DFT results

Cu2InGaS4 (I-4), +5.4% shear strain between [001] and [110]
functional: DFT (PBEsol)
strain energy Es: 7.869 meV atom⁻¹
shear stress: 2.390 GPa

V6ZnSb (No. 200)
functional: r2SCAN meta-GGA
crystallographic density Dx: 7.241 g cm⁻³
average nearest-neighbor distance ⟨dNN⟩: 2.443 Å
lattice constant a: 4.835 Å
mean distance d_avg of the 12 nearest atoms from the Zn site: 2.689 Å

Y2Cl2IBr3 (No. 1)
functional: rVV10
ΔEf: -2.22 eV per atom

Hg5S2Te3 (R3m)
functional: DFT (PBEsol)
ΔEf: -0.13 eV per atom

Nb5In (P4/mmm)
functional: r2SCAN meta-GGA
N(E) within ~0.2 eV of EF: 0.751 states/eV per atom
free-carrier plasma energy averaged over all directions: 4.576 eV
intraband plasma energy for polarisation parallel to the basal plane: 4.989 eV
unscreened plasma frequency along c: 3.608 eV
ρ0λ averaged over transport directions: 11.05 10⁻¹⁶ Ω m²
resistivity–mean free path product in the basal plane: 9.487 10⁻¹⁶ Ω m²

Fe3Ni3SbAs2 (No. 189)
functional: HSE06 hybrid DFT
remark: not the ground state
ΔEf: -0.21 eV per atom

Ca2Au (No. 139)
functional: HISS
calculated band gap: 0.00 eV

ZrPt3B (No. 221)
functional: GAM
remark: without LO-TO splitting
highest Γ-point phonon frequency: 536 cm^-1

Mg4TaNbN6 (Cm), at 10 GPa
functional: DFT (PBEsol)
remark: without LO-TO splitting
highest Γ-point phonon frequency: 845 cm^-1

SrRu2Si2 (No. 139)
functional: r2SCAN meta-GGA
basal-plane ρe-ph at 300 K: 24.02 micro-ohm cm
ρph(300 K) along c: 37.81 micro-ohm cm
EPC constant λ: 0.230
300 K electron mean free path: 10.55 nm

GaInAsSb (P3m1)
functional: r2SCAN meta-GGA
ΔEf: -0.29 eV per atom

LiNbOsPb (No. 216)
functional: N12
remark: without LO-TO splitting
highest Γ-point phonon frequency: 407 cm^-1

tetragonal rutile SnO2, +1.5% biaxial strain in (100), no Poisson relaxation
functional: HISS
remark: without LO-TO splitting
highest Γ-point phonon frequency: 779 cm^-1
measured: unstrained SnO2 (rutile (cassiterite), P42/mnm): highest zone-centre phonon = 773 cm⁻¹ (Raman)

Sr3ZnO4 (I-42m)
functional: r2SCAN meta-GGA
conduction-band effective mass: 0.41 m0

WVSiGe (No. 25)
functional: r2SCAN meta-GGA
ΔEf: -0.02 eV per atom

ZrSnSe2Te2 (C2/m)
functional: optPBE-vdW
N(E) within ~0.4 eV of EF: 0.228 states/eV per atom